Q: What does MACE-MPA-0 (machine-learned potential) give for Al8EuBa [Cmmm, no. 65]?
A: The incompressibility is 56 GPa.

Q: What does DFT-LDA give for ReSeTe [P63mc, no. 186]?
A: The DOS within ~0.2 eV of EF is 0.811 states/eV per atom.

Task: estimate the SevenNet-0 (machine-learned potential) result for MgBeO2 [P3m1, no. 156].
Answer: single-crystal elastic constant C44 40.10 GPa

Q: What does DFT-LDA give for wurtzite zinc oxide [P63mc, no. 186] (+1.2% uniaxial deformation along [0001]) (remark: without LO-TO splitting)?
A: The highest phonon wavenumber at q = 0 (without LO–TO splitting) is 577 cm⁻¹.
Experiment gives ZnO (P63mc) a highest zone-centre phonon of 552 cm⁻¹ (the silent B1 mode, at 10 K, by inelastic neutron scattering, on a single crystal).

Q: What does GGA-PBE give for Ta2MgCaN4 [I-4m2, no. 119]?
A: The formation enthalpy is -1.0 eV atom⁻¹.

Task: estimate the GGA-PBE result for Sc4Y3N7 [R-3m, no. 166] (R-3m ordering, 29% unlike pairs).
Answer: ρ 5.011 g/cm³, average distance from each atom to its closest neighbor 2.332 Å, lattice parameter along the a axis 3.317 Å and cell length c 56.82 Å

Task: estimate the PET-OMAD-S (machine-learned potential) result for Cd3Mg3S5Se [P3m1, no. 156].
Answer: G_Hill 40.28 GPa, isotropic Young's modulus in the Voigt–Reuss–Hill (VRH) scheme 102.7 GPa, single-crystal elastic constant C11 128.7 GPa, single-crystal elastic constant C12 47.20 GPa, single-crystal elastic constant C13 51.09 GPa and single-crystal elastic constant C33 128.4 GPa

Task: estimate the r²SCAN+rVV10 result for Al2NbTi [Fm-3m, no. 225] (lattice parameters set to TiNbRu2 values).
Answer: DOS within ~0.2 eV of EF 0.766 states/eV per atom and avg. Fermi velocity vF 3.962 10⁵ m/s

Task: estimate the MS2 result for zincblende SiGe.
Answer: theoretical min. direct gap 2.250 eV

Task: estimate the GGA-PBE result for VCrO3 [R-3, no. 148].
Answer: volume 10 Å^3/atom

Task: estimate the MEAM (force field) result for CuCo [P-6m2, no. 187].
Answer: volume 12 Å^3/atom

Task: estimate the SevenNet-l3i5 (machine-learned potential) result for NaLaSn2O6 [I-42m] (remark: without LO-TO splitting).
Answer: highest phonon wavenumber at q = 0 (without LO–TO splitting) 719 cm⁻¹

Task: estimate the DFT-LDA result for GaSc2N3 [P-3m1, no. 164].
Answer: lowest q = 0 optical phonon frequency ν_opt (minus sign if imaginary) 117.3 cm⁻¹

Task: estimate the rVV10 result for rocksalt hafnium nitride [Fm-3m, no. 225] (remark: without LO-TO splitting).
Answer: highest phonon wavenumber at q = 0 (without LO–TO splitting) 475 cm⁻¹

Q: What does PBE+U give for V2TlRbO6 [Pm, no. 6]?
A: The lattice parameter along the a axis is 4.972 Å, the unit-cell parameter b is 3.333 Å, the cell length c is 9.947 Å and the cell angle beta (conventional cell) is 91.40 deg.

Q: What does DFT-LDA give for ZnMgO2 [Pmn21, no. 31]?
A: The theoretical min. direct gap is 1.629 eV.
When ZnMgO2 (alloy, P63mc) is measured, the band gap is 4.5 eV (film).

Q: What does DFT-LDA give for VSnS2Se2 [P3m1] (+2% biaxial strain in the (0001) plane)?
A: The DOS within ~0.2 eV of EF is 0.498 states/eV per atom, the electron spin polarization in an energy window around EF is 79.90 % and the largest on-site spin moment is 1.479 μ_B.

Task: estimate the LAK result for VTiBa2O6 [P4/mmm, no. 123].
Answer: DOS within ~0.2 eV of EF 0.199 states/eV per atom, electron spin polarization in an energy window around EF 100 % and largest on-site spin moment 1.038 μ_B

Task: estimate the PET-OMat-S (machine-learned potential) result for Cr2As [P4/nmm] (+1% biaxial strain in the (001) plane).
Answer: volume 14 Å^3/atom
In the lab, unstrained Cr2As (P4/nmm) shows a volume of 13.64 Å³/atom (diffraction).

Q: What does GGA-PBE give for PdHf2 [I4/mmm, no. 139]?
A: The volume is 20 Å^3/atom.
Measurements on it find a volume of 19.48 Å³/atom (diffraction).

Task: estimate the GGA-PBEsol result for hcp copper ((0001)-plane biaxial strain: -1%).
Answer: lattice parameter along the a axis 2.489 Å, cell length c 4.178 Å, ρ 9.417 g/cm³, average distance from each atom to its closest neighbor 2.489 Å, minimum first-shell distance around Cu 2.489 Å and largest Cu–ligand distance in the first coordination shell 2.535 Å
In the lab, unstrained Cu (ccp, Fm-3m) shows a density of 8.94 g/cm³ (293 K).

Task: estimate the GGA-PBEsol result for ZrHfSrBaO6 [R-3m, no. 166] (-2% uniaxial deformation along [1-100]).
Answer: mean lateral strain ε_lat 0.544 %

Task: estimate the r²SCAN+rVV10 result for Sr2ZrRuO6 [I4/m] (-1.5% biaxial strain in the (001) plane).
Answer: magnetic moment 0.2 μB per atom

Q: What does PBE+D3(BJ) give for In4Se3S [P-6m2]?
A: The volume is 28 Å^3/atom.

Q: What does GGA-PBE give for In4CdCo [I4/mcm, no. 140]?
A: The formation enthalpy is 0.1 eV atom⁻¹.

Task: estimate the LAK result for WAl5 [P6322].
Answer: formation enthalpy -0.2 eV atom⁻¹

Q: What does GGA-PBE give for dicalcium nitride [R-3m, no. 166]?
A: The volume is 24 Å^3/atom.
As measured, it has a volume of 24.02 Å³/atom (298 K, diffraction).

Q: What does PBE+D3(BJ) give for NbW2TiS8 [P3m1, no. 156] ((0001)-plane biaxial strain: -2%)?
A: The ε⊥ (normal to the (0001) plane) is 0.681 %.

Q: What does GGA-PBEsol give for Sn2PO4Cl [Ama2] (+1.6% biaxial strain in the (001) plane)?
A: The theoretical band-gap energy is 2.5 eV.

Task: estimate the GGA-PBEsol result for Fe3NiN [Pm-3m] (+1.5% uniaxial strain along [110], other dimensions held) (remark: doubtful).
Answer: total density of states (TDOS) at EF 0.996 states/eV per atom

Q: What does r²SCAN give for Zr7P4O8 [P-1, no. 2] (+0.5% uniaxial deformation along [010])?
A: The energy difference ΔE with respect to the unstrained lattice is 0.112 meV atom⁻¹ and the uniaxial normal stress (compression negative) is 0.509 GPa.

Task: estimate the SCAN result for Al4CuPd [P4/mmm, no. 123].
Answer: DOS within ~0.2 eV of EF 0.323 states/eV per atom